DFT results

Se6 Tl1 U2 (space group Immm), under biaxial strain of +1.2% in the (001) plane / PBEsol / lattice constant a 3.951 Å / lattice constant b 5.551 Å / lattice constant c 21.18 Å / density 8.252 g/cm³ / mean distance to the nearest neighbour 2.857 Å / shortest distance from U to its first shell of neighbours 2.836 Å [experiment: Se6 Tl1 U2 (Immm): a = 4.039, b = 5.552, c = 21.646 Å (single crystal, 100 K, single-crystal XRD, on the paper's own axes)]
C12 Cl8 N4 O2 (space group C2/m) / r2SCAN+D3(BJ) / lattice constant a 9.285 Å / lattice constant b 6.743 Å / lattice constant c 13.13 Å / density 2.084 g/cm³ / mean distance to the nearest neighbour 1.436 Å / β of the conventional cell 91.00 °